Computed values

Formula  Space group  Case  expt.  Theory  Remark  Result
ordered Hf0.75Ti0.25N  P-1  vanadium-on-Hf substitution (site 2 of 2), +1.5% biaxial strain in the (010) plane (cubic {110}), 1 in 12 substituted  -  DFT-PBE  -  unit cell dimension a 3.124 Å; unit-cell edge length b 5.551 Å; lattice parameter c 5.588 Å; doped-site bond distance d_avg, averaged over the 6 nearest neighbours 2.238 Å; relative change in volume per atom -0.664 %
Cd2SSe  P3m1  (11-20) surface, 6.3 Å film  -  DFT (r2SCAN)  -  ionization potential (IP) 6.18 eV
MgSiO3  C2/m  -  MgSiO3 (Pbca): Debye temperature 732 K (single crystal, from elastic constants, mean sound speed from measured single-crystal elastic constants)  DFT-PBEsol  -  Θ_D (elastic) 696.4 K
Mg2CdO3  I-4m2  Cu-on-Mg substitution (Cu_{Mg}), 25% Cu-doped  -  r2SCAN+D3(BJ)  -  total spin moment m_s of the cell 1 μB; maximum local spin moment 0.659 μB
ZrGa2-type Al2Ti  -  -  -  DFT (LDA)  -  mean density of states in a window of roughly ±0.2 eV centred on E_F 0.440 states/eV per atom
zinc-blende AlSb  -  -  volume 28.86 Å³/atom (diffraction)  DFT-PBE  -  average volume per atom 30.2 Å^3/atom
AlGaScN3  Imm2  neutral Ga vacancy defect (Vac_{Ga}), 30-atom simulation cell  -  DFT-PBE  doubtful: the moment doesn't fit the electron count, so bands are partly filled on this k-mesh  total spin moment m_s of the cell 1.511 μB; maximum local spin moment 0.193 μB
MoWGeSi3  Pm  -  -  DFT-PBEsol  -  mean density of states in a window of roughly ±0.4 eV centred on E_F 0.155 states/eV per atom
Ni2B  I4/mcm  neutral B vacancy defect (Vac_{B}), 24-atom simulation cell  -  DFT-PBEsol  -  average outward displacement of the defect's nearest neighbors -0.002 Å; maximum host-atom displacement 0.035 Å
MoNbS4  P-6m2  Re-on-Mo substitution (Re_{Mo}), (0001)-oriented, in-plane biaxial strain of +3%, 1 of 4 sites doped  -  GFN1-xTB (tight binding)  doubtful: it relaxed to a cell whose proportions differ from the given one's by over 8%  mean density of states in a window of roughly ±0.4 eV centred on E_F 0.626 states/eV per atom
Al4GaIn3P6As2  Cm  -  -  DFT-PBE  -  mean Ga–neighbor distance (4 nearest neighbors) 2.456 Å; mean In–neighbor distance (4 nearest neighbors) 2.567 Å
PtIrSi2  -  film, in (100) orientation,, around 7 Å in thickness, indices relative to the ordered structure's axes, outermost Ir exchanged for Ru  -  DFT (r2SCAN)  -  mean density of states in a window of roughly ±0.2 eV centred on E_F 0.501 states/eV per atom